Compound & Space group & System & Theory & Mean atomic volume [Å³ per atom] & experimental value \\
\hline
CaMnF5 & C2/c & - & r²SCAN+U & 14.5 & CaMnF5 (P2/c): volume 14.28 Å³/atom (293 K, diffraction) \\
lithium thioindate & Pna21 & - & r²SCAN & 22.9 & volume 22.43 Å³/atom (diffraction) \\
Mg2NiH4 & Imm2 & - & r²SCAN & 9.3 & Mg2NiH4 (C2/m): volume 9.81 Å³/atom (diffraction) \\
CaFeO2 & P-421m & - & r²SCAN+U & 12.8 & CaFeO2 (P4/mmm): volume 12.69 Å³/atom (diffraction) \\
BiAsTeSe2 & R3m & - & HSEsol & 27.4 & - \\
Zr2Ni2Sn & P4/mbm & - & r²SCAN & 17.1 & volume 17.05 Å³/atom (diffraction) \\
Ti3C & Immm & - & r²SCAN & 14.6 & - \\
ScFe3B2 & P6/mmm & - & r²SCAN & 10.7 & - \\
Ba2Ca(BO3)2 & C2/m & - & r²SCAN & 13.8 & volume 13.76 Å³/atom (diffraction) \\
CaZn2N2 & P-3m1 & - & r²SCANh & 12.2 & - \\
BiScSe3 & P21/m & - & rev-vdW-DF2 & 27.3 & - \\
Ho6CoBi2 & P-62m & - & r²SCAN & 27.1 & - \\
MoMnPt6 & P4/mmm & - & r²SCAN & 15.2 & - \\
TlNiP3O9 & R3 & - & r²SCAN+U & 15.3 & - \\
La3Si2 & P4/mbm & - & GGA-PBEsol & 26.8 & - \\
Mg3GaN & Pm-3m & - & r²SCAN & 15.4 & - \\
La3PbBiBr2 & P3m1 & nonmagnetic calculation & r²SCAN+rVV10 & 38.6 & - \\
barium monosilicide & Cmcm & - & r²SCAN & 31.6 & volume 30.97 Å³/atom (diffraction) \\
Zr2ReIn & P4/mmm & - & GGA-PBEsol & 19.5 & - \\
Sc4AsS3 & R-3m & - & r²SCAN+rVV10 & 18.2 & - \\
Cd2ZnTe2Se & Cmc21 & - & r²SCAN & 30.6 & - \\
CuAg5 & P4/mmm & - & r²SCAN & 16.3 & - \\
Hf3MnFe8 & R3m & - & r²SCAN & 14.0 & - \\
Ni5GeAs & P4/mmm & - & r²SCAN & 11.9 & - \\
TiV5 & P-1 & - & GGA-PBEsol & 13.5 & - \\
Sr3(SeO3)2Cl2 & C2 & - & r²SCAN & 18.8 & - \\
Co3Al2Ge2 & Immm & - & r²SCAN & 12.8 & - \\
Sc2SnSe & R-3m & - & r²SCAN & 23.0 & - \\
Na6TeO6 & R-3 & - & r²SCAN & 12.9 & - \\
famatinite (Cu3SbS4) & - & - & r²SCAN & 19.3 & volume 19.55 Å³/atom (diffraction) \\
PbFCl-type gadolinium oxychloride & - & - & r²SCAN+rVV10 & 17.2 & - \\
thallium gallium telluride & I4/mcm & - & r²SCAN & 31.8 & volume 30.48 Å³/atom (diffraction) \\